{"formula": "La3O2S", "sg": "P-3m1", "xc": "DFT (PBEsol)", "C33 [GPa]": 176.8, "C44 [GPa]": 79.57, "Drude plasma energy ħω_p averaged over directions [eV]": 4.365, "intraband plasma energy for polarisation parallel to the basal plane [eV]": 4.061, "Drude plasma energy ħω_p along the c axis [eV]": 4.917, "directionally averaged resistivity–mean free path product [10⁻¹⁶ Ω m²]": 16.29}
{"formula": "Mg3ZnO2S2", "sg": "C2", "xc": "HSE06 hybrid DFT", "average volume per atom [Å^3/atom]": 16}
{"formula": "AlPt", "sg": "Pmma", "xc": "r2SCAN meta-GGA", "mass density [g cm⁻³]": 12.79, "avg. NN distance r_NN [angstrom]": 2.663, "lattice parameter along the a axis [angstrom]": 4.484, "cell length b [angstrom]": 2.794, "c [angstrom]": 4.601, "mean bond length between the Al site and its 12 nearest neighbours [angstrom]": 2.747, "lab value": "AlPt (P213): density = 12.8 g/cm³ (X-ray)"}
{"formula": "Mg8SeSTe6", "sg": "Pm", "xc": "TPSS", "formation energy [eV per atom]": -1.0}
{"formula": "ZnIn2GeO6", "sg": "R-3", "xc": "DFT (PBEsol)", "softest optical mode frequency at q = 0 (negative if unstable) [cm^-1]": 110.2, "average high-frequency dielectric constant": 5.008, "average lattice thermal conductivity at 300 K [W m⁻¹ K⁻¹]": 3.553, "κ_L perpendicular to c at 300 K [W m⁻¹ K⁻¹]": 3.698, "average κ_L at 300 K (isotopically pure) [W m⁻¹ K⁻¹]": 3.563, "mean long-wavelength refractive index": 2.238}
{"formula": "Ga2Al2N3P", "sg": "P3m1", "case": "at the lattice parameters of In2Al2N3P", "xc": "r2SCAN+SOC", "calculated VBM–CBM gap [eV]": 0.0}
{"formula": "Ca2AgCd", "sg": "P4/mmm", "xc": "DFT-LDA", "calculated VBM–CBM gap [eV]": 0.0}
{"formula": "rock-salt SrO", "sg": "Fm-3m", "xc": "AM05", "average volume per atom [Å^3/atom]": 17, "lab value": "volume = 17.01 Å³/atom (diffraction)"}
{"formula": "Cs3RbN6Cl2", "sg": "P4", "xc": "DFT-LDA", "calculated VBM–CBM gap [eV]": 4.0}
{"formula": "V5Ge", "sg": "Cmmm", "xc": "OFR2", "DOS within ~0.4 eV of E_F [states/eV per atom]": 0.983}
{"formula": "HfZrNb2Ge2", "sg": "I4mm", "xc": "MACE-MPA-0 (machine-learned potential)", "formation energy [eV per atom]": -0.7}
{"formula": "HfAl3", "sg": "Pm-3m", "case": "at 12 GPa", "xc": "MACE-MPA-0 (machine-learned potential)", "remark": "without LO-TO splitting", "top zone-centre optical mode [cm^-1]": 370}
{"formula": "MgY2O4", "sg": "Fd-3m", "xc": "DFT (PBEsol)", "average volume per atom [Å^3/atom]": 14}
{"formula": "Al2At3", "sg": "I41/amd", "case": "at the lattice parameters of Tl2At3", "xc": "DFT (PBEsol)", "avg. NN distance r_NN [angstrom]": 3.343, "mean bond length between the Al site and its 11 nearest neighbours [angstrom]": 3.864}
{"formula": "InAl2NP2", "sg": "Imm2", "case": "(001)-plane biaxial strain: +3%", "xc": "PET-OMat-S (machine-learned potential)", "average volume per atom [Å^3/atom]": 19}
{"formula": "Ag5PdSn2", "sg": "I4/mmm", "xc": "r2SCAN meta-GGA", "formation energy [eV per atom]": 0.0}
{"formula": "IrNiCu", "sg": "P3m1", "xc": "DFT (PBEsol)", "speed of sound (longitudinal, polycrystalline) [km/s]": 5.291, "aggregate shear-wave velocity V_S [km/s]": 2.816, "Debye temperature from elastic wave velocities [K]": 406.7}
{"formula": "Y2SSe2", "sg": "R-3m", "xc": "PET-OMAD-S+D3(BJ) (machine-learned potential)", "average volume per atom [Å^3/atom]": 25}
{"formula": "MgZnSSe", "sg": "P-4m2", "case": "(001)-plane biaxial strain: +1%", "xc": "mTASK", "calculated VBM–CBM gap [eV]": 4.1}
{"formula": "SnSe2", "sg": "I4/mcm", "xc": "rMS-RPBEl", "average volume per atom [Å^3/atom]": 26, "lab value": "SnSe2 (P-3m1): volume = 25.64 Å³/atom (diffraction)"}
{"formula": "Cu3InAl2", "sg": "P4/mmm", "xc": "PET-OMat-S (machine-learned potential)", "average volume per atom [Å^3/atom]": 15}
{"formula": "V6RhGa", "sg": "Pm-3", "xc": "DFT (PBEsol)", "formation energy [eV per atom]": -0.3}
{"formula": "Pt4S2Se5Te", "sg": "P3m1", "case": "+1.5% biaxial strain in the (0001) plane, other dimensions held", "xc": "rVV10", "remark": "without LO-TO splitting", "top zone-centre optical mode [cm^-1]": 275}
{"formula": "CuCN2", "sg": "Cmcm", "xc": "PBEsol+DMFT", "largest lasting magnetic moment of any d shell in the paramagnetic regime [Bohr magnetons]": 0.045, "max. instantaneous d moment [Bohr magnetons]": 0.508, "effective mass enhancement": 1.032}